First-principles data

Calculations on a neutral germanium-on-tin antisite defect (GeSn) (site 3 of 3) in SnGeTe$_2$ (C2) (36-atom supercell, elemental reference states) with vdW-DF-C09 (remark: doubtful: it includes the strain energy of another functional's geometry) yield a formation energy of 0.5 eV.
With Stillinger-Weber (force field), we obtain for HgZnSeTe (Pmn2$_1$) (remark: without LO-TO splitting) a highest-frequency Γ mode without LO–TO splitting of 316 cm⁻¹.
Calculations on a substitutional thallium impurity at the mercury site (TlHg) in Mg$_2$HgSe$_3$ (Cc) (substituted fraction x = 1/6) with HSE06 yield a substitution energy of 0.7 eV.
Calculations on hexagonal vanadium disilicide with r2SCAN+D3(BJ) yield a density of electronic states g(E) within roughly 0.2 eV on either side of the Fermi level of 0.543 states/eV per atom.
With HSE06+D3(BJ), we obtain for CdSn2I6 (C2/m) a computed largest energy gap near the Fermi level of 2.185 eV and a computed ε(lowest unoccupied) − ε(highest occupied) of 2.185 eV.
Calculations on Ga2Al2BAs5 (R3m) with r²SCAN yield a unit-cell edge length a of 3.900 angstrom and a lattice parameter c of 47.95 angstrom.
Calculations on a Pd$_2$AgSn$_4$(10$\bar{1}$1) slab (R$\bar{3}$m) (d$_{slab}$ = 7.5 Å) with r2SCAN+D3(BJ) yield a computed bandgap of 0.0 eV.
Calculations on BaMgAg (Pnma) with MACE-MPA-0 (machine-learned potential) yield a ΔE$_f$ of -0.2 eV atom⁻¹.
With PBEsol, we obtain for Pd4Ag3Cu (C2/m) a density of electronic states g(E) within roughly 0.4 eV on either side of the Fermi level of 0.639 states/eV per atom.
Calculations on a LaFeCN(100) slab (P4/nmm) (d$_{slab}$ = 5.4 Å) with BLYP (remark: doubtful: it includes the strain energy of another functional's geometry) yield a surface energy γ of 1.5 J m⁻².
Calculations on a CoPt$_2$Al$_4$(0001) slab (R$\bar{3}$m) (d$_{slab}$ = 6.8 Å) with LDA (VWN) (remark: doubtful: the average over energy may be far from the value at the Fermi level itself, and can even change the other way) yield a density of electronic states g(E) within roughly 0.2 eV on either side of the Fermi level of 0.211 states/eV per atom.
With r2SCAN-L, we obtain for Ni2Mo3O8 (P63mc) a largest single-site spin moment (m$_{max}$) of 1.611 μB. Experiment gives it an ordered moment of 1.1 μB (hexagonal, polar honeycomb M2Mo3O8 type, single crystal, for Ni, 2 K, single-crystal neutron diffraction).